Calculated properties

Calculations on W3MoS4Se4 (space group Pmm2) (at 2 GPa) with GFN1-xTB (tight binding) yield a volume per atom of 17 A^3/atom.

Calculations on BCo3Cr3 (space group Fd-3m) with DFT (PBE) yield a volume per atom of 11 A^3/atom.

Calculations on Co6Ge3Si3Zr (space group P-6m2) with r2SCAN meta-GGA yield a volume per atom of 12 A^3/atom.

Calculations on Co3Mn (space group Cmmm) with MEAM (force field) yield a volume per atom of 11 A^3/atom.

Calculations on AlIn2N4Y (space group P3m1) with PET-OMAD-S (machine-learned potential) yield a volume per atom of 15 A^3/atom.

Calculations on Ag3In4Sn (space group Pm) (under uniaxial strain of -1% in the [001] direction) with DFT (PBEsol) yield a volume per atom of 22 A^3/atom.

With DFT-LDA, we obtain for NaCl-type SeSn a volume per atom of 26 A^3/atom. In experiments on it, the volume is 27.27 Å³/atom (diffraction).

Calculations on As2Ga3Sb (space group I-4m2) with PBE+D4 yield a volume per atom of 25 A^3/atom.

With r2SCAN meta-GGA, we obtain for S5Ta2 (space group Cmmm) (at 3 GPa) a volume per atom of 24 A^3/atom.

Calculations on Ba3O9Sn2Zr (space group Cmmm) (-1.5% equibiaxial strain in (001)) with rigid-ion Morse (force field) yield a volume per atom of 14 A^3/atom.

Calculations on Ti4GeSi7 (space group C2) with WC yield a volume per atom of 14 A^3/atom.

Calculations on CuInO (space group P4222) with r2SCAN meta-GGA yield a volume per atom of 18 A^3/atom.

With PET-OMat-S (machine-learned potential), we obtain for niccolite (AsNi) a volume per atom of 14 A^3/atom. As measured, it has a volume of 14.07 Å³/atom (diffraction).

With GFN1-xTB (tight binding), we obtain for Ge3Si5Sn4 (space group Cm) (+1% equibiaxial strain in (100)) a volume per atom of 27 A^3/atom.

With PBE+D3(BJ), we obtain for InS (space group P-6m2) a volume per atom of 26 A^3/atom. Experimentally, InS (Pnnm) has a volume of 23.29 Å³/atom (diffraction).

Calculations on CrLa2O6 (space group I-42m) with MACE-MPA-0 (machine-learned potential) yield a volume per atom of 16 A^3/atom. Experimentally, CrLa2O6 (C2/c) has a volume of 14.26 Å³/atom (diffraction).

Calculations on NbO8Ti2W (space group Immm) (under uniaxial strain of +3% in the [100] direction) with DFT (PBEsol) yield a volume per atom of 11 A^3/atom.

With PET-MAD-S 1.6 (machine-learned potential), we obtain for Ti3V2N5 (space group R-3m) (at 5 GPa) a volume per atom of 9 A^3/atom.

With PBE+D3(BJ), we obtain for Li2PbGeS4 (space group I-4) a volume per atom of 23 A^3/atom.

Calculations on O3SiZn (space group Ibam) with DFT (PBE) yield a volume per atom of 14 A^3/atom. Experiment gives O3SiZn (C2/c) a volume of 11.05 Å³/atom (diffraction).

Calculations on beta-P4S5 (at 2 GPa) with rev-vdW-DF2 yield a volume per atom of 20 A^3/atom. In experiments on P4S5 (P21/m) at ambient pressure, the volume is 23.20 Å³/atom (diffraction).

With MACE-MPA-0 (machine-learned potential), we obtain for Be3ZnO4 (space group Pm) a volume per atom of 8 A^3/atom.

Calculations on B2 PdCu (space group Pm-3m) (at 12 GPa) with EAM (force field) yield a volume per atom of 13 A^3/atom. Measurements on PdCu (Pm-3m) at ambient pressure find a volume of 13.34 Å³/atom (diffraction).

Calculations on Co2PdPt (space group Pmmm) (ferromagnetic) with DFT (PBE) yield a volume per atom of 13 A^3/atom.